| Crystal | Symmetry | System | Functional | Remark | Result | observed |
|---|---|---|---|---|---|---|
| Al₄PAs₂Sb | R3m, no. 160 | ε = +3% along [0001], all other strain components zero | r²SCAN | - | mean distance to the nearest neighbour 2.485 Å; shortest distance from P to its first shell of neighbours 2.418 Å; longest distance from P to its first shell of neighbours 2.465 Å | - |
| yttrium aluminum oxide (YAl₃O₆) | R3, no. 146 | +2.25% [0001] uniaxial strain | r²SCAN | - | volume 10 Å³ per atom | - |
| scandium gallium aluminum nitride (ScGaAl₂N₄) | Cmmm, no. 65 | - | PET-OMat-S (machine-learned potential) | - | lowest optical phonon at the zone centre (negative if imaginary) 163.7 cm⁻¹ | - |
| intermetallic NbCo₃Al₂ | P4/mmm, no. 123 | - | DFT-LDA | - | elastic constant C33 341.3 GPa; elastic constant C44 139.7 GPa; Poisson's ratio (Hill average) 0.273; longitudinal speed of sound in a polycrystal 7.037 km/s; transverse speed of sound in a polycrystal 3.930 km/s; elastic Debye temperature 572.1 K | - |
| Cd2Mg3ZnS6 | Cm | - | WC | - | volume 23 Å³ per atom | - |
| Li₂BiSbO₄ | P2/m, no. 10 | - | r²SCAN | - | formation energy -1.3 eV per atom | - |
| Ga₃PSb₂ | Imm2, no. 44 | - | GGA-PBEsol | - | lowest optical phonon at the zone centre (negative if imaginary) 51.47 cm⁻¹; mean lattice thermal conductivity at 300 K 17.88 W/(m K); mean lattice thermal conductivity at 300 K with a single isotope of each element 18.33 W/(m K) | - |
| Tl₃ClBr₂ | P-3m1, no. 164 | - | DFT-LDA | without LO-TO splitting | highest zone-center phonon frequency 148 cm⁻¹ | - |
| barium hexafluoroiridate(IV) (BaIrF₆) | R-3m, no. 166 | - | r²SCAN | - | net magnetic moment 0.1 μB per atom | - |
| BaCa3Pd | I4mm | - | GGA-PBEsol | - | bulk modulus 19 GPa | - |
| elemental silicon-III | - | pressure: 3 GPa | r²SCAN | doubtful: two programs disagree under PBEsol; metallic, and in good metals electrons carry most of the heat; the lattice part leaves out scattering by electrons, so may be too high | mean lattice thermal conductivity at 300 K 32.32 W/(m K); mean lattice thermal conductivity at 300 K with a single isotope of each element 33.31 W/(m K) | Si (Ia-3) at ambient pressure: thermal conductivity 20 W/(m K) (polycrystal, 300 K, measured total) |
| intermetallic AuLi₄ | I4/mmm, no. 139 | - | r2SCAN+SOC | - | density of states within about 0.2 eV of the Fermi level 0.333 states/eV per atom | - |
| SrCaMgTeO₆ | Cm, no. 8 | - | r²SCAN | - | calculated smallest direct gap 3.798 eV | - |
| NaLi2PBr6 | R-3 | - | r²SCAN | doubtful: two programs disagree under PBEsol | mean electron effective mass 2.53 electron masses | - |
| intermetallic NbRhIr₂ | P4/mmm, no. 123 | fixed NbRhCo₂ cell | HSE | - | calculated band gap 0.0 eV | - |
| Ta2Se | P4/nmm | +3% biaxial strain in the (001) plane | SCAN+rVV10 | - | density of states within about 0.2 eV of the Fermi level 0.487 states/eV per atom; energy relative to the unstrained cell 35.15 meV/atom; mean in-plane stress, positive in tension 9.965 GPa | - |